| crystal | space group | system | method | calculated direct gap Eg,dir [eV] | experiment |
|---|---|---|---|---|---|
| beta-tridymite silica | - | -0.8% biaxial strain in the (10-10) plane | PBE+D3(BJ) | 5.473 | unstrained SiO2 (P42/mnm): optical gap = 8.75 eV (single crystal, 290 K, optical absorption threshold) |
| ordered Al0.5Ga0.5F3 | #148 | +2.25% biaxial strain in the (0001) plane | HSE06@PBE | 7.910 | - |